Simulation summary

| Compound | Symmetry | System | Functional | Remark | Result | experiment |
|---|---|---|---|---|---|---|
| orthorhombic intermetallic MgLaCr₅ | Pnma | - | DFT-PBE | - | volume 17 Å³/atom | - |
| rhombohedral scandium yttrium oxide ScYO₃ | R3c | - | DFT-PBE | - | calculated band gap 4.5 eV | ScYO3 (phase not stated): band gap = 5.8 eV (film, co-sputtered on Ge) |
| 1T-TiSe₂ | P3̄m1 | -1% equibiaxial strain in (0001) | PBE+D3(BJ) | - | volume 20 Å³/atom | unstrained TiSe2 (P-3m1): volume = 21.80 Å³/atom (diffraction) |
| delta-TiH₂ | Fm3̄m | - | DFT-r2SCAN | without LO-TO splitting | highest zone-center phonon frequency 1322 cm-1 | - |
| hexagonal intermetallic LiCdSn | P6₃/mmc | - | DFT-PBE | - | density of states within about 0.2 eV of the Fermi level 0.393 states/eV per atom | - |
| monoclinic tantalum platinum selenide TaPtSe₄ | P2/m | - | DFT (LDA) | - | formation energy -0.4 eV/atom | - |
| orthorhombic iridium niobium vanadium oxide Ir₂NbVO₈ | Pmmm | - | AM05 | - | net magnetic moment 0.0 μB/atom | - |
| trigonal tin silicide SnSi₅ | P3m1 | -0.5% equibiaxial strain in (0001) | GFN1-xTB (tight binding) | without LO-TO splitting | highest zone-center phonon frequency 469 cm-1 | - |
| KNiPS4 | P42/mnm | +3% biaxial strain in the (001) plane | HSEsol | - | calculated band gap 2.8 eV | - |
| tetragonal titanium tantalum nitride TiTaN₂ | P4/mmm | - | DFT-r2SCAN | doubtful | mean Fermi velocity 8.117 10⁵ m/s | - |
| trigonal ZrSSe | P3m1 | under uniaxial strain of -1.2% in the [112̄0] direction | PET-OMAD-S+D3(BJ) (machine-learned potential) | without LO-TO splitting | highest zone-center phonon frequency 326 cm-1 | - |
| orthorhombic lanthanum gallium selenide LaGaSe₃ | Imma | - | PET-OMAD-S (machine-learned potential) | - | formation energy -1.0 eV/atom | - |
| monoclinic ordered NiSi₀.₂₅Ge₀.₇₅ | Pm | under uniaxial strain of -2% in the [010] direction | PET-OMAD-S (machine-learned potential) | - | energy relative to the unstrained cell 0.829 meV/atom; uniaxial stress, positive in tension -1.019 GPa | - |
| rhombohedral Bi₃SbSe₃Te₃ | R3m | - | PBE+D3(BJ) | - | volume 30 Å³/atom | - |
| CeRu4P12 | Im-3 | at 6 GPa | DFT-r2SCAN | - | lowest optical phonon at the zone centre (negative if imaginary) 92.10 cm⁻¹ | - |
| orthorhombic molybdenum vanadium selenide Mo₃VSe₈ | Pmm2 | strained +1.5% in shear between [001] and [010] | optB88-vdW | - | calculated band gap 0.0 eV | - |